Simulation summary

DFT-HSE06 gives a 2D sheet of InSbSe3 (R3m, No. 160) (1L nanosheet) (remark: doubtful) an electron affinity of 4.93 eV.

PBE+D3 predicts that the (110) surface of rock-salt NaCl (Fm-3m) (9.9 Å film) has an electron affinity of 1.94 eV. When NaCl (Fm-3m) is measured, the electron affinity is 0.5 eV (single crystal, from Ag vacuum threshold minus Ag contact barrier, internal photoemission threshold).

DFT (LDA) gives the (11-20) surface of MgScGaO4 (R3m) (8.2 Å film) (remark: doubtful: the cells may differ in a second way, such as a distortion that only some of them made, so their differences needn't come from the stated change) an electron affinity of 2.98 eV.

r2SCAN+D4 gives a 2D sheet of BiSbTe3 (R3m, No. 160) (N = 2 layers) (remark: doubtful) an electron affinity of 4.29 eV.

DFT-PBE gives a 2D sheet of InGaSeTe (remark: doubtful) an electron affinity of 3.89 eV.

DFT-PBE gives the (110) surface of zinc-blende ZnSe (F-43m) (12.0 Å film) an electron affinity of 4.05 eV. When it is measured, the electron affinity is 4.12 eV ((110) face, photoemission ionisation energy minus band gap).

PBE0@PBE predicts that the (100) surface of In2Ga3P5 (Imm2) (4.0 Å film) has an electron affinity of 3.15 eV.

PBE0@PBE predicts that the (11-20) surface of wurtzite CdS (P63mc) (4.2 Å film) has an electron affinity of 3.25 eV. Measurements on CdS (P63mc) find an electron affinity of 4.5 eV.

DFT-PBEsol predicts that boron nitride(110) (F-43m, No. 216) (film thickness 9.0 Å) has an electron affinity of 4.47 eV. In the lab, BN (cubic, F-43m) shows an electron affinity of -0.3 eV.

DFT-PBEsol predicts that BVS4(100) (I-4, No. 82) (film thickness 10.1 Å) has an electron affinity of 5.14 eV.

DFT-PBEsol gives lithium nickel oxide(100) (C2/m, No. 12) (film thickness 9.5 Å) an electron affinity of 6.30 eV.

PBE0+D3(BJ)-ATM gives ScCdInO4(11-20) (R3m, No. 160) (film thickness 3.4 Å) an electron affinity of 3.04 eV.

HSE03 gives ScAlN2(010) (C2/m, No. 12) (film thickness 7.6 Å) an electron affinity of 2.70 eV.

LAK predicts that a 2D sheet of Ge4H has an electron affinity of 3.68 eV.

DFT-PBEsol gives MgCd4Se2Te3(100) (I-4m2, No. 119) (film thickness 4.5 Å) an electron affinity of 3.56 eV.

rVV10 gives the (010) surface of BiSb (P21/m) (6.7 Å film) an electron affinity of 4.48 eV.

PBE+D3(BJ) predicts that a 2D sheet of monoclinic gallium telluride (N = 2 layers) has an electron affinity of 3.67 eV.

PW91 predicts that the (110) surface of zinc-blende AlAs (F-43m) (8.1 Å film) has an electron affinity of 4.23 eV. In the lab, AlAs (F-43m) shows an electron affinity of 3.5 eV (approximate value).

DFT-r2SCAN predicts that zinc-blende SiGe(110) (F-43m, No. 216) (d_slab = 9.8 Å, hydrogen termination) has an electron affinity of 3.35 eV.

DFT-HSE06 gives lead(II) sulfide(10-10) (P6_3mc, No. 186) (film thickness 10.7 Å) an electron affinity of 3.94 eV. When PbS (Fm-3m) is measured, the electron affinity is 4.6 eV (300 K).

DFT (LDA) predicts that phosphorus replacing sulfur (next to 1 Sn and 2 Zr) in a sheet of ZrSn2S6 (dopant: P, 8.33%) has an electron affinity of 6.06 eV.

PW91 predicts that rutile titanium dioxide(110) (film thickness 6.4 Å) has an electron affinity of 4.90 eV. In experiments on TiO2 (rutile, P42/mnm), the electron affinity is 3.9 eV (approximate).

DFT-PBE gives Y2Sc3AlN6(010) (C2/m, No. 12) (film thickness 14.6 Å) an electron affinity of 2.36 eV.

PBEsol+D3 gives a 2D sheet of MgPb3I8 (P2/m, No. 10) (N = 2 layers) an electron affinity of 3.49 eV.